Task: estimate the r²SCAN result for Hf$_2$ZrTiO$_8$ in P2/m (+1.5% uniaxial strain along [001]).
Answer: V/N 12.1 Å3/atom

Q: What does r²SCAN give for pyrite-type PtP$_2$ (-1.5% biaxial strain in the (001) plane) (remark: doubtful)?
A: The electron effective mass m* is 0.25 m₀.

Task: estimate the PBE+U result for Mn$_2$TeSe$_2$O$_8$ in C2/c.
Answer: heat of formation -1.61 eV/atom

Q: What does r²SCAN give for In$_3$Ga$_3$As$_5$Sb in Cm (remark: doubtful: it includes the strain energy of another functional's geometry)?
A: The heat of formation is -0.35 eV/atom.

Q: What does GGA-PBEsol give for an ultrathin sheet of WMoS$_4$?
A: The electron affinity χ is 4.04 eV.

Q: What does r²SCAN give for trigonal Te in P3$_2$21?
A: The elastic stiffness constant C$_{33}$ is 60.32 GPa, the elastic stiffness constant C$_{44}$ is 24.15 GPa, the Poisson's ratio (Hill) is 0.218, the longitudinal sound velocity v$_l$ (polycrystalline) is 2.319 km s⁻¹, the transverse elastic wave velocity in the polycrystal is 1.393 km s⁻¹ and the θ$_D$ from the mean sound velocity is 138.7 K.
In experiments on it, the C33 is 72.2 GPa (single crystal, 295 K, sound velocity), the C44 is 31 GPa, the Poisson's ratio is 0.33 (hexagonal), the longitudinal speed of sound is 2610 m/s, the transverse speed of sound is 1.41 km/s (polycrystal, 98% dense, ultrasonic pulse-echo) and the Debye temperature is 153 K (trigonal).

Q: What does MACE-MPA-0 (machine-learned potential) give for cubic RbPbBr$_3$?
A: The heat of formation is -1.40 eV/atom.

Q: What does HSE06@PBE give for PtPdF8 in C2 (-1% uniaxial strain along [100])?
A: The calculated lowest direct band-gap energy E$_{dir}$ is 2.451 eV.

Task: estimate the BLYP result for MgZr$_2$N$_3$Cl in P4/mmm.
Answer: heat of formation -1.66 eV/atom

Task: estimate the LAK result for WTaIrPt in Pmm2 (at 4 GPa).
Answer: calculated band gap 0.00 eV

Task: estimate the LAK result for MnFeNi6 in P4/mmm (+2% biaxial strain in the (001) plane).
Answer: average DOS within approximately ±0.2 eV of the Fermi level 0.360 states/eV per atom, spin polarisation near the Fermi level -16.87 % and largest on-site spin moment 3.732 μ_B

Q: What does GGA-PBEsol give for W$_3$Mo$_2$Si$_{10}$ in Fmmm?
A: The longest Mo bond length in the first coordination shell is 2.620 Å.

Task: estimate the r²SCAN result for Al4P3As in Pmm2.
Answer: electron effective mass m* 0.31 m₀

Q: What does PW91 give for Nb$_2$VN$_3$ in P$\bar{3}$m1?
A: The average DOS within approximately ±0.2 eV of the Fermi level is 0.608 states/eV per atom.

Q: What does r²SCAN give for Mg$_2$CdZnS$_4$ in Pm?
A: The calculated lowest direct band-gap energy E$_{dir}$ is 2.811 eV.

Q: What does GGA-PBE give for alpha-quartz GeO$_2$ in P3$_2$21 (-2% biaxial strain in the (10-10) plane)?
A: The V/N is 14.0 Å3/atom.
Experimentally, unstrained GeO2 (P3221) has a volume of 13.53 Å³/atom (diffraction).